Simulation summary

crystal; symmetry; system; experiment; theory; remark; result
T2-phase sodium niobium oxide; -; -; NaNbO3 (Pbcm): volume = 11.88 Å³/atom (diffraction); PBE; -; V/N 12.1 Å³ per atom
(110)-oriented ordered CsBr0.5I0.5 surface; P4/mmm; film thickness 9.3 Å; -; PBEsol; -; calculated bandgap energy 3.64 eV
TiV3O8; P2/m; -; -; PBE+U; -; "density of electronic states g(E) within roughly 0.4 eV on either side of the Fermi level 0.311 states/eV per atom; spin polarization P close to the Fermi level 100 %; largest on-site spin moment 1.370 Bohr magnetons"
TiSnF8; Cmmm; sheet, 1 layer; -; PBE+D3(BJ); -; "average nearest-neighbour interatomic distance 1.889 Å; z_max − z_min of the atomic positions 3.796 Å; unit-cell parameter a 5.709 Å"
(11-20)-oriented AlBN2 surface; P3m1; film thickness 4.3 Å; -; PBEsol; -; E_surf 1.57 J/m²
(010)-oriented In3Al2P4Sb surface; Cm; film thickness 6.2 Å; -; SCAN; doubtful: it includes the strain energy of another functional's geometry; E_surf 0.76 J/m²
InGaSSe; R3m; sheet, 1 layer; -; PBE+D3(BJ); -; "average nearest-neighbour interatomic distance 2.509 Å; z_max − z_min of the atomic positions 5.022 Å; unit-cell parameter a 3.816 Å"
K2Sb2ZrS6; P-3; -; -; HSE06@PBE; -; "calculated largest energy gap near the Fermi level 2.606 eV; calculated energy gap between occupied and unoccupied states 2.606 eV"